| Formula | Space group | Case | measured | Method | Remark | Mean atomic volume [Å3/atom] |
|---|---|---|---|---|---|---|
| potassium hexachloromolybdate(IV) | Fm-3m | under biaxial strain of +1.5% in the (111) plane | unstrained K2MoCl6 (Fm-3m): volume 26.55 Å³/atom (diffraction) | GGA-PBEsol | - | 25.8 |
| cubic perovskite barium titanate | - | under biaxial strain of +1.6% in the (001) plane | unstrained BaTiO3 (Pm-3m): volume 12.87 Å³/atom (diffraction) | MACE-MPA-0 (machine-learned potential) | - | 13.4 |
| PbSiCSn | Pmm2 | - | - | GGA-PBE | - | 23.7 |
| HgCd7S6Te2 | P3m1 | +1% biaxial strain in the (0001) plane | - | Stillinger-Weber (force field) | - | 27.3 |
| B1 Be2 F2 K1 O3 | R32 | under 5 GPa pressure | B1 Be2 F2 K1 O3 (R32) at ambient pressure: volume 11.78 Å³/atom (diffraction) | GGA-PBEsol | - | 9.9 |
| KTaS3 | R3m | at 8 GPa | - | GGA-PBEsol | - | 20.6 |
| Ge1 Ni1 Pt1 Si1 | Pmn2_1 | - | - | SevenNet-0 (machine-learned potential) | - | 14.5 |
| Ag1 Au4 Pd1 | P-6m2 | - | - | PET-OMat-S (machine-learned potential) | - | 17.8 |
| ordered Nb0.5Ta2.5ZrSi2 | Cmm2 | - | - | r²SCAN | - | 16.8 |
| indium telluride chloride | P6_3mc | - | - | r2SCAN+rVV10 | - | 30.8 |
| ordered Ta0.5Nb0.5WCN | Pmm2 | - | - | MACE-MPA-0 (machine-learned potential) | - | 10.5 |
| Bi2 Br1 Eu1 O4 | P4/mmm | under biaxial strain of -1.2% in the (001) plane | unstrained Bi2 Br1 Eu1 O4 (P4/mmm): volume 17.46 Å³/atom (diffraction) | PET-OMat-S (machine-learned potential) | - | 18.2 |
| N5 Sc4 Y1 | R-3m | - | - | DFT-LDA | - | 11.5 |
| Ta3CrO8 | Immm | - | - | GGA-PBE | - | 11.6 |
| Au | Cmcm | - | Au (Fm-3m): volume 16.96 Å³/atom (diffraction) | EAM (force field) | doubtful | 16.8 |
| Ag1 Cu1 Pd1 Sn1 | Pmm2 | - | - | GGA-PBE | - | 17.2 |
| B2 Co3 Ni1 | Fmm2 | - | - | PET-OMat-S (machine-learned potential) | - | 8.7 |
| C5 Nb1 Ta3 Ti1 | R3m | under biaxial strain of +0.75% in the (10-10) plane | - | SevenNet-l3i5 (machine-learned potential) | - | 11.2 |
| Hg1 Se2 Sn1 | P-4m2 | - | - | GGA-PBEsol | - | 32.8 |
| Ge3 O8 Ti1 | P2/m | - | - | GGA-PBEsol | - | 9.7 |
| Li7 Sn2 | Cmmm | uniaxial [010] strain of +0.5% | unstrained Li7 Sn2 (Cmmm): volume 17.84 Å³/atom (diffraction) | rev-vdW-DF2 | - | 18.0 |
| Co2NiSi6 | I4/mmm | -2.4% biaxial strain in the (001) plane | - | PET-OMat-S (machine-learned potential) | - | 12.7 |
| F3 P1 Y2 | Cmmm | under 6 GPa pressure | - | rVV10 | - | 22.2 |
| ordered Cd0.5Zn0.5Se0.5Te0.5 | Pm | under biaxial strain of +1% in the (001) plane | - | PET-MAD-S 1.6+D3(BJ) (machine-learned potential) | - | 28.3 |